Benchmark for RhSb2 (P21/c)

Volume: calculated: N12 21.17 Å³/atom; rev-vdW-DF2 22.29 Å³/atom; optB86b-vdW 22.19 Å³/atom; DFT (PBE) 22.58 Å³/atom; PET-OMat-S (machine-learned potential) 22.54 Å³/atom; DFT (PBEsol) 21.64 Å³/atom; DFT (r2SCAN) 22.17 Å³/atom; PET-MAD-S 1.6 (machine-learned potential) 22.23 Å³/atom; r2SCAN+rVV10 21.9 Å³/atom; PET-OMat-S+D3(BJ) (machine-learned potential) 21.72 Å³/atom | measured: 21.58 Å³/atom (diffraction)
Density: calculated: rev-vdW-DF2 8.6 g/cm³; DFT (PBE) 8.49 g/cm³; optB86b-vdW 8.64 g/cm³; r2SCAN+rVV10 8.73 g/cm³; DFT (r2SCAN) 8.65 g/cm³; DFT (PBEsol) 8.85 g/cm³ | measured: 8.89 g/cm³ (arsenopyrite, 298 K); 9 g/cm³ (X-ray); 8.867 g/cm³ (arsenopyrite, 298 K)